Calculated properties

With the study of a defect in HSE06 (on r²SCAN+rVV10's structures), we obtain for a Mg_i center in β-vanadium pentoxide a deepest defect level from the nearest band edge (HSE06) of 0.60 eV.

Calculations on Zr2ON2 [C2/m] with r2SCAN yield an E_form of -2.35 eV/atom.

With r²SCAN+rVV10, we obtain for the (001) surface of CaCo2Si2 [I4/mmm] (another cut, no spin) a surface formation energy of 1.64 J m-2.

Calculations on a Sb_Se center in ordered Cd0.25Zn0.75Se [P-43m] with r²SCAN, against HSE06's band edges yield an acceptor ionization energy of 1.10 eV and a min(ET − EV, EC − ET) for the deepest defect level of 1.00 eV.

With r²SCAN+rVV10, we obtain for the (1 0 0) surface plane of RuB2-type osmium diboride an electron work function of 5.30 eV.

With r²SCAN+rVV10, we obtain for Sr2AuO2I [R-3m] an E_form of -2.10 eV/atom.

With r²SCAN+rVV10, we obtain for Y2SnTe [P4/mmm] a calculated band gap of 0.00 eV.

Calculations on the (1 1 1) surface plane of LaMg2Ge2 [P4/mmm] with r2SCAN yield a surface formation energy of 0.90 J m-2.

With LDA, we obtain for the (101) surface of Sc2Au [Pnma] an electron work function of 3.77 eV.

Calculations on Zn3Al [I4/mmm] with r²SCAN+rVV10, harmonic yield a lowest Γ-point optical phonon frequency (r2SCAN, negative if imaginary) of 122 cm⁻¹, a r2SCAN wavenumber of the highest optical mode at Γ excluding the non-analytical term of 253 cm⁻¹, a lowest cell-doubling phonon frequency (r2SCAN, negative if imaginary) of 71 cm⁻¹, a phonon ω_min (r2SCAN, negative if imaginary, else 0) of 0 cm⁻¹, a maximum phonon energy ħω_max (r²SCAN) of 269 cm⁻¹ and a r2SCAN phonon frequency averaged over all modes of 144 cm⁻¹.

With r²SCAN+rVV10, we obtain for SrRhSn2 [Cmcm] a crystal density of 7.40 g/cm3, a cohesive energy per atom of 4.39 eV/atom and a density of states at the Fermi energy of 0.426 per eV per atom.

With r²SCAN+rVV10, we obtain for the (2 1 1) surface plane of ZrCu2Zn [Fm-3m] a surface formation energy of 2.11 J m-2.

With r²SCAN+D4, we obtain for LaSiBr [P-3m1] an interlayer slip barrier per unit area of 0.86 meV/Å^2 and a barrier height for layer gliding (at the higher-barrier gap where there are two) of 0.86 meV/Å^2.

With r²SCAN+rVV10, we obtain for the (01-11) surface plane of SrAlSiH [P3m1] (remark: may be polar) a surface formation energy of 1.07 J m-2.

Calculations on RhCu26 [Fm-3m] with r2SCAN yield an incompressibility of 167 GPa.

With HSE06, we obtain for Mg26NiO27 [Fm-3m] a calculated band gap of 5.63 eV.

With r²SCAN+rVV10, we obtain for D022 TaNi3 [I4/mmm] a total magnetic moment per atom of 0.00 μB per atom.

Calculations on ScAu2 [I4/mmm] with r2SCAN yield an E_form of -0.87 eV/atom. Measurements on it find a formation enthalpy of -250.2 kJ/mol, or -0.8644 eV/atom (high-temperature direct synthesis calorimetry).

Calculations on the (100) surface of HfZrOs2 [Fm-3m] with r2SCAN yield an electron work function of 3.40 eV.

Calculations on the (1 0 0) surface plane of ordered ZnSe0.0625S0.9375 [I-43m] with r2SCAN yield a surface formation energy of 1.41 J m-2.

With r²SCAN+rVV10, we obtain for Ba2CuO2Cl [R-3m] a G-modulus of 15 GPa and a modulus of elasticity of 42 GPa.

With r2SCAN, we obtain for the (3 3 1) surface plane of Heusler LiNi2Ge (spin-restricted) a surface formation energy of 1.28 J m-2.

Calculations on the (0 1 0) surface plane of W2OsB2 [Pnnm] with r²SCAN+rVV10 yield a surface formation energy of 3.24 J m-2.

Calculations on ScAuSi [P-6m2] with r2SCAN yield a crystal density of 8.46 g/cm3, an energy relative to the most stable decomposition products of -58 meV per atom, a cohesive energy per atom of 4.84 eV/atom and a density of states at the Fermi energy of 0.12 per eV per atom.